Simulation summary

compound & space group & system & functional & V/N [Å^3/atom] & observed \\
\hline
Be$_2$Zn$_3$Se$_4$Te & R3m, no. 160 & ε$_{biax}$ = -1% in the (11$\bar{2}$0) plane & r²SCAN+D4 & 21 & - \\
TaNbCuAl$_3$ & R3m, no. 160 & uniaxially strained by +2% along [1$\bar{1}$00] & DFT-r2SCAN & 15 & - \\
Na$_3$ReO$_4$ & I$\bar{4}$2m, no. 121 & - & DFT-r2SCAN & 14 & - \\
cubic BaZrO$_3$ & - & uniaxially strained by -1% along [001] & rigid-ion Morse (force field) & 15 & unstrained BaZrO3 (Pm-3m): volume = 14.73 Å³/atom (diffraction) \\
Ti$_2$PtNiGe$_2$ & R3m, no. 160 & uniaxially strained by +1% along [0001] & DFT-PBEsol & 16 & - \\
Tl$_2$SBr$_3$Cl$_3$ & Fmm2, no. 42 & - & optPBE-vdW & 29 & - \\
WInO$_4$ & Cmmm, no. 65 & ε$_{biax}$ = +2% in the (001) plane & MS-PBEl & 13 & - \\
HfIr$_2$Zn & Fm$\bar{3}$m, no. 225 & - & MS0 & 15 & - \\
LaHf$_2$Zn$_3$In$_6$ & C2/m, no. 12 & - & SOGGA & 21 & - \\
NiPt$_2$Te$_6$ & R$\bar{3}$, no. 148 & - & rMS-RPBEl & 24 & - \\
SnGeCO$_6$ & P312, no. 149 & - & revPBE0 & 9 & - \\
stannite Cu$_2$ZnSiTe$_4$ & I$\bar{4}$2m, no. 121 & at p = 3 GPa & MS1 & 25 & - \\
Ti$_3$Te & Cmcm, no. 63 & - & DFT-HSE06 & 18 & - \\
Pt$_4$CuAgGa$_2$ & Cmmm, no. 65 & - & DFT-r2SCAN & 15 & - \\
HgScAu$_2$Si$_2$ & P$\bar{6}$m2, no. 187 & ε$_{biax}$ = +1.5% in the (0001) plane & DFT (LDA) & 18 & - \\
ZrTi$_3$S$_8$ & P1, no. 1 & - & PET-OMAD-S (machine-learned potential) & 18 & - \\